Simulation summary

With r²SCAN+rVV10, we obtain for CdIn2I2Br2 [C2/m] a formation energy of -0.70 eV atom⁻¹. Calculations on ScCo2Ni4 [I4/mmm] with DFT (r2SCAN) yield a formation energy of -0.16 eV atom⁻¹. Calculations on Cd(NH3)2F2 [C2/m] with r²SCAN+rVV10 yield a formation energy of -0.99 eV atom⁻¹. Calculations on Sr4RhI3 [P2/c] with r²SCAN+rVV10 yield a formation energy of -1.16 eV atom⁻¹. With DFT (r2SCAN), we obtain for TiV3Mo3 [P-1] a formation energy of -0.08 eV atom⁻¹. With r²SCAN+rVV10, we obtain for Ca7As3N2 [Cmmm] a formation energy of -1.22 eV atom⁻¹. Calculations on Cs2InTiBr6 [C2/m] with r²SCAN+U+rVV10 yield a formation energy of -1.55 eV atom⁻¹. Calculations on Ce2(SeO3)3 [Pnma] with r²SCAN+U yield a formation energy of -2.11 eV atom⁻¹. Calculations on AgCuHgI4 [P222] with r²SCAN+rVV10 yield a formation energy of -0.26 eV atom⁻¹. With DFT (r2SCAN), we obtain for Ca3RuGa3Ge2 [P-62m] a formation energy of -0.52 eV atom⁻¹. With DFT (r2SCAN), we obtain for RbSc(SeO4)2 [P-3] a formation energy of -1.65 eV atom⁻¹. Calculations on Ba2SrF8 [C2/m] with DFT (r2SCAN) yield a formation energy of -3.41 eV atom⁻¹. With DFT (r2SCAN), we obtain for Sr3Rh6As5 [Pmmn] a formation energy of -0.85 eV atom⁻¹. With DFT (r2SCAN), we obtain for MgZn2-type UNi2 a formation energy of -0.23 eV atom⁻¹. When UNi2 (P63/mmc) is measured, the formation enthalpy is -113.7 kJ/mol (295 K, solution calorimetry in liquid aluminium). With DFT (r2SCAN), we obtain for Ho5Ga3 [P63/mcm] a formation energy of -0.58 eV atom⁻¹. Calculations on Cs2KNpO5 [Immm] with DFT (r2SCAN) yield a formation energy of -2.37 eV atom⁻¹. With r²SCAN+rVV10, we obtain for LiTl2Br3 [Pnma] a formation energy of -1.20 eV atom⁻¹. With DFT (r2SCAN), we obtain for HfCo6Si6 [P6/mmm] a formation energy of -0.45 eV atom⁻¹. Calculations on Rh5Sn7 [I4mm] with DFT (r2SCAN) yield a formation energy of -0.45 eV atom⁻¹. Calculations on La2Rh3Ga5 [Ibam] with DFT (r2SCAN) yield a formation energy of -0.86 eV atom⁻¹. Calculations on LiAg2CeCl8 [P2/m] with r²SCAN+rVV10 yield a formation energy of -1.54 eV atom⁻¹. Calculations on LaGa2Al2 [I4/mmm] with DFT (r2SCAN) yield a formation energy of -0.55 eV atom⁻¹. With DFT (r2SCAN), we obtain for La2RhGe2 [C2/m] a formation energy of -0.97 eV atom⁻¹. With DFT (r2SCAN), we obtain for Rb3Pr2NdO6 [C2/m] a formation energy of -2.76 eV atom⁻¹. With r²SCAN+rVV10, we obtain for KDySiSe4 [P2_1] a formation energy of -1.43 eV atom⁻¹. Calculations on Mg3Ni8In [R3m] with DFT (r2SCAN) yield a formation energy of -0.14 eV atom⁻¹. With DFT (r2SCAN), we obtain for Ni6Zn5Ga [P2/m] a formation energy of -0.29 eV atom⁻¹. Calculations on La4Ti2O4Se5 [Cmc2_1] with DFT (r2SCAN) yield a formation energy of -2.81 eV atom⁻¹. With DFT (r2SCAN), we obtain for Mg3Ni2Zn [Fd-3m] a formation energy of -0.19 eV atom⁻¹. Calculations on C7H7IO [Pca2_1] with r²SCAN+rVV10 yield a formation energy of -0.09 eV atom⁻¹. With DFT (r2SCAN), we obtain for V5Mo4Au [P4/mmm] a formation energy of -0.10 eV atom⁻¹. With DFT (r2SCAN), we obtain for TiO(SeO4) [C2/c] a formation energy of -1.75 eV atom⁻¹.